crystal  space group  theory  remark  volume [Å³/atom]  experiment
cerium dialuminide  Fd-3m, cubic  PBE0  -  21.9  volume = 21.74 Å³/atom (diffraction)
InKSe2  C2/c, monoclinic  vdW-DF3-opt2  it relaxed far from the starting structure  31.5  volume = 31.17 Å³/atom (diffraction)
C14 Laves phase NbFe2  P63/mmc  vdW-DF3-opt2  -  12.6  -
AlO8Te2V  P21/c, monoclinic  r²SCAN+rVV10  -  12.7  volume = 13.05 Å³/atom (298 K, diffraction)
gadolinium cuprate  I4/mmm, tetragonal  HSEsol  -  12.4  volume = 12.85 Å³/atom (diffraction)
monoclinic KLuW  -  GGA-PBEsol  -  12.8  volume = 12.78 Å³/atom (293 K, diffraction)
osmium(VIII) oxide  C2/c, monoclinic  GGA-PBE  -  21.9  OsO4 (C2): volume = 16.43 Å³/atom (diffraction)
praseodymium aluminate  R-3c, rhombohedral  optB88-vdW  -  10.9  volume = 10.78 Å³/atom (diffraction)